Task: estimate the PBEsol result for orthorhombic AlIrCoTa (space group No. 47) (on the lattice of TaRuIrAl).
Answer: frequency of the lowest Γ-point optical mode (negative values denote imaginary frequencies) 54.88 cm-1

Q: What does r²SCAN give for monoclinic ZrGaInZnN4 (space group No. 6)?
A: The mean atomic volume is 13.6 Å3/atom.

Task: estimate the vdW-DF result for tetragonal Hg2Cd2MgSe5 (space group No. 119) (-2.4% uniaxial strain along [110]) (remark: doubtful: the gap is so narrow that the bands may be crossed or inverted).
Answer: theoretical band gap 0.09 eV

Task: estimate the HSE06 result for rhombohedral Li4Ge4AsP3 (space group No. 160).
Answer: average electron effective mass 0.30 m0

Q: What does r²SCAN+D4 give for tetragonal Zn2CdMg2S5 (space group No. 119)?
A: The hole effective mass m_h* harmonically averaged over directions is 0.587 m0.

Q: What does r²SCAN give for rhombohedral In4NP3 (space group No. 160) (+1% biaxial strain in the (0001) plane) (remark: without LO-TO splitting)?
A: The top zone-centre optical mode is 503 cm-1.

Q: What does PBEsol give for IrRhCuGa (space group F-43m) (remark: without LO-TO splitting)?
A: The top zone-centre optical mode is 234 cm-1.

Measurements on unstrained NbCuO3 (C2/m) find a smallest direct gap of 2.09 eV (powder, diffuse reflectance).
Q: What does HSE06 give for monoclinic NbCuO3 (space group No. 12) (-2% biaxial strain in the (001) plane)?
A: The theoretical smallest direct gap is 2.524 eV, the strain energy E_s is 4.292 meV per atom and the average in-plane normal stress (+ tensile, − compressive) is -2.515 GPa.

Task: estimate the PBEsol result for monoclinic Ga2Ca3As4 (space group No. 15).
Answer: average electron effective mass 0.32 m0

Task: estimate the r²SCAN result for Zr2AuZn (space group Cmmm) (remark: without LO-TO splitting).
Answer: top zone-centre optical mode 225 cm-1

Q: What does MS-PBEl give for tetragonal HfGe5N8 (space group No. 82)?
A: The ΔH_f is -0.14 eV/atom.

Task: estimate the MACE-MPA-0 (machine-learned potential) result for rhombohedral PbNi5 (space group No. 155).
Answer: ΔH_f 0.18 eV/atom

Task: estimate the PBEsol result for triclinic Sn2BeMgP2As2 (space group No. 1) (+3% biaxial strain in the (001) plane, other dimensions held).
Answer: strain energy E_s 16.88 meV per atom and average in-plane normal stress (+ tensile, − compressive) 3.643 GPa

Experiment gives unstrained SnO2 (rutile, P42/mnm) a highest zone-centre phonon of 779.5 cm⁻¹ (powder, 80 K, Raman spectroscopy).
Task: estimate the HSE06 result for tetragonal SnO2 (stannic oxide) (space group No. 87) (on the lattice of PbO2) (remark: without LO-TO splitting).
Answer: top zone-centre optical mode 630 cm-1

Task: estimate the HISS result for orthorhombic Pt2W (space group No. 71).
Answer: frequency of the lowest Γ-point optical mode (negative values denote imaginary frequencies) 118.2 cm-1

Q: What does HSE06 give for monoclinic GaNi4Nb (space group No. 12) (+2% biaxial strain in the (010) plane, other dimensions held) (remark: doubtful: it relaxed to a cell whose proportions differ from the given one's by over 8%)?
A: The mean density of states in a window of roughly ±0.2 eV centred on E_F is 0.454 states/eV per atom, the strain energy E_s is 11.40 meV per atom and the average in-plane normal stress (+ tensile, − compressive) is 7.123 GPa.

Task: estimate the Stillinger-Weber (force field) result for CdS (space group P42/mnm) (-2.4% uniaxial strain along [110]).
Answer: strain energy E_s 5.721 meV per atom and uniaxial stress (tension positive) -2.848 GPa

As measured, unstrained SnO (P4/nmm) has a band gap of 0.7 eV (indirect, approximate).
Q: What does LDA give for α-stannous oxide (space group No. 129) (-1% uniaxial strain along [110])?
A: The theoretical band gap is 0.00 eV.

Task: estimate the r²SCAN result for monoclinic Zn2Cd2Mg2Te5Se (space group No. 6).
Answer: mean atomic volume 31.3 Å3/atom

Q: What does MS-PBEl give for rhombohedral TiSc2CaO6 (space group No. 146)?
A: The mean atomic volume is 12.3 Å3/atom.

Q: What does LDA give for tetragonal BaSnF4 (barium tetrafluorostannate) (space group No. 123)?
A: The theoretical smallest direct gap is 3.957 eV.

Task: estimate the EAM (force field) result for cubic Al8NiCo3 (space group No. 221).
Answer: mean atomic volume 14.9 Å3/atom

Q: What does HISS give for Sr2Pd3 (space group Immm)?
A: The theoretical band gap is 0.00 eV.

Task: estimate the TM result for B27 titanium monosilicide.
Answer: mean atomic volume 14.6 Å3/atom